We ran HSE06@PBE on NaAlAsI (space group Fmmm) and found that its calculated band gap is 1.84 eV.
When B2AsSb (space group P3m1) is calculated with HSEsol, the calculated band gap is 1.19 eV.
We ran PW91 on InBNP (11-20) (space group #156) (8.4 Å film) and found that its calculated band gap is 0.52 eV.
We ran HSE06@PBE on tetragonal CsHF<sub>2</sub> and found that its calculated band gap is 8.76 eV.
When the (11-20) surface of SnCSi (space group P3m1) (3.6 Å film) is calculated with DFT-HSE06, the calculated band gap is 1.77 eV.
When chalcopyrite BeSiAs<sub>2</sub> (110) (space group #122) (15.1 Å film) is calculated with HSE06@PBE, the calculated band gap is 1.04 eV.
When ordered Cd<sub>0.375</sub>Mg<sub>0.5</sub>Zn<sub>0.125</sub>S<sub>0.625</sub>Se<sub>0.375</sub> (space group #8) is calculated with HSE06@PBE, the calculated band gap is 2.65 eV.
When CoP<sub>2</sub> (space group #14) is calculated with B3LYP, the calculated band gap is 1.43 eV. In experiments on it, the band gap is 0.34 eV (powder, temperature dependence of resistivity).